Calculated properties

PBEsol run on GeO3Zr (P4mm) finished: formation energy from the elements = -2.3 eV/atom
LDA run on Al3As6Ga4P (R3m), at 1.5 GPa finished: computed minimum direct band gap = 0.879 eV
revPBE run on manganese selenide (P63/mmc), at 4 GPa (remark: not the ground state; doubtful: it relaxed to a cell whose proportions differ from the given one's by over 8%) finished: frequency of the lowest Γ-point optical mode (negative values denote imaginary frequencies) = 125.6 cm-1
LDA run on SbScSe2Te (P2/m) finished: formation energy from the elements = -0.9 eV/atom
PBEsol+SOC run on Ge5Si7 (P3m1) (remark: doubtful: it includes the strain energy of another functional's geometry) finished: formation energy from the elements = 0.0 eV/atom
PBEsol run on half-Heusler BiCuMg (F-43m) finished: single-crystal elastic constant C44 = 37.24 GPa, Hill-averaged Poisson ratio = 0.284, longitudinal sound velocity vl (polycrystalline) = 3.738 km/s, polycrystalline shear wave velocity = 2.053 km/s, Debye temperature ΘD from the average sound velocity = 246.1 K
PBEsol run on CsGaO6Re2 (P4/mmm), -3% biaxial strain in the (001) plane, other dimensions held (remark: doubtful) finished: magnetic moment per atom = 0.1 Bohr magnetons per atom
optB88-vdW run on AgLu2Tl (Fm-3m), at 3 GPa finished: atomic volume = 23 Å3/atom
WC run on Al2HfO6Sn (P4/mmm) finished: electron effective mass = 0.47 mₑ
PBE+D3 run on alpha-SnCN2H5I3 (Amm2) finished: atomic volume = 21 Å3/atom; vs expt.: volume 21.13 Å³/atom (340 K, diffraction)
PBE run on ordered GaSb0.75P0.25 (P-43m), on the lattice of In4Sb3P finished: mean distance to the closest neighbouring atom = 2.730 Å, mean distance between the gallium site and the 4 closest atoms = 2.802 Å
LDA run on Si2CO6 (C2), -1.2% uniaxial strain along [010] finished: energy relative to the unstrained structure = 0.611 meV/atom, uniaxial normal stress (compression negative) = -1.286 GPa
PET-OMat-S (machine-learned potential) run on WMoN2 (Pmm2) finished: bulk modulus K = 354 GPa
optB88-vdW run on Pt2GeSi (Pmn21) finished: DOS within ~0.2 eV of EF = 0.235 states/eV per atom
EAM (force field) run on AgAlCo2 (P-6m2) finished: G_Hill = 45.97 GPa, aggregate Young's modulus Y (VRH) = 123.0 GPa, single-crystal elastic constant C11 = 199.4 GPa, single-crystal elastic constant C12 = 108.2 GPa, single-crystal elastic constant C13 = 82.12 GPa, single-crystal elastic constant C33 = 199.9 GPa
AM05 run on Cd2MgTe4Zn (Pm), at 4.5 GPa finished: computed electronic band gap = 1.2 eV
r2SCAN run on Ga6Al2P7As (P3m1), +2.25% biaxial strain in the (0001) plane, other dimensions held finished: mean distance to the closest neighbouring atom = 2.394 Å, shortest P–neighbor distance in the first coordination shell = 2.388 Å, maximum first-shell P–neighbour separation r_max = 2.412 Å
r2SCAN run on ordered Hf0.5Ti0.5O2 (I41md), at 15 GPa finished: electron effective mass = 1.84 mₑ
EAM (force field) run on Fe9NiPd2 (P4/mmm) (remark: doubtful: it relaxed to a cell whose proportions differ from the given one's by over 8%; without LO-TO splitting) finished: top zone-centre optical mode = 303 cm-1
LDA run on γ-triphosphorus pentanitride (Imm2), -2.4% biaxial strain in the (001) plane finished: maximum first-shell N–neighbour separation r_max = 1.714 Å, strain along the (001) plane normal = 0.800 %
PBEsol run on scandium niobate (P-4m2), at 6 GPa finished: computed electronic band gap = 1.8 eV; vs expt.: ScNbO4 (monoclinic wolframite-type, P2/c) at ambient pressure: band gap 4.8 eV (powder, UV-vis diffuse reflectance)
LDA run on Cr3O6Ti (R3), +4.5% shear strain between [1-100] and [0001] finished: computed electronic band gap = 0.0 eV
PBE run on Al3Ga2InN6 (Cm), +6.75% shear strain between [010] and [100] finished: electron effective mass = 0.21 mₑ
MACE-MPA-0 (machine-learned potential) run on AuSiSm (P4/nmm) (remark: without LO-TO splitting) finished: top zone-centre optical mode = 244 cm-1
r2SCAN run on ordered AlAs0.5Sb0.5 (F-43m) finished: computed electronic band gap = 1.0 eV
PBE run on NbW2 (I4/mmm), +1.6% biaxial strain in the (001) plane, other dimensions held (remark: without LO-TO splitting) finished: top zone-centre optical mode = 236 cm-1
LDA run on C5Ge2PbSi6 (R3m) (remark: doubtful: it includes the strain energy of another functional's geometry) finished: formation energy from the elements = 0.4 eV/atom
LAK run on Nb2P3Ta (I4/mmm) finished: atomic volume = 17 Å3/atom
GFN1-xTB (tight binding) run on MoS9W2 (Cmmm) finished: DOS within ~0.4 eV of EF = 0.318 states/eV per atom
LDA run on indium fluoride (Pm-3m), -1% biaxial strain in the (110) plane (remark: doubtful) finished: hole effective mass (harmonic mean over directions) = 2.712 mₑ
PBE run on ZnCoTe2 (Pmmm) finished: maximum site-projected spin moment = 1.576 Bohr magnetons
PBEsol run on zircon-type ScPO4 (I41/amd), +0.5% biaxial strain in the (001) plane finished: strain along the (001) plane normal = -0.290 %